Calculated properties

Calculations on the (100) surface of SrCuO2 (Cmcm) (8.9 Å film) with HISS yield a calculated band gap of 0.00 eV. As measured, bulk SrCuO2 (Cmcm) has a band gap of 1.42 eV (single crystal, 300 K, polarized absorption).

Calculations on a neutral Cs-on-Tl antisite defect in CsTlBr2 (R-3m) (28-atom simulation cell) with r2SCAN meta-GGA yield a mean outward shift of the defect site's first shell of neighbours of 0.164 Å and a largest shift of a host atom of 0.178 Å.

Calculations on a neutral C-site vacancy (site 4 of 4) in HfTi5C3 (C2/m) (36 atoms per supercell, pure elements as reference) with SevenNet-0 (machine-learned potential) yield a formation energy of 2.33 eV.

With HSE06 hybrid DFT, we obtain for the (110) face of Co2Pt2NiAl (P4mm) (d_slab = 3.8 Å) a work function of 4.80 eV.

With DFT (PBEsol), we obtain for Cd incorporated on the In sublattice (site 2 of 4) in HgIn4P4S (R3m) (1-in-16 replacement) a substitution energy of 1.01 eV.

Calculations on Au incorporated on the Ir sublattice (14-fold site) in MgTi2CrIr2Al2 (P-4m2) (1-in-8 replacement) with DFT (PBEsol) (remark: doubtful) yield a net spin moment of the cell of 0.028 μB.

With DFT (PBEsol), we obtain for Au incorporated on the Al sublattice in L12 titanium trialuminide (Pm-3m) (1-in-24 replacement) a substitution energy of -1.06 eV.

Calculations on the (010) face of Y6AuSe5 (C2/m) (d_slab = 6.1 Å) with HSE06 hybrid DFT yield a calculated band gap of 0.00 eV.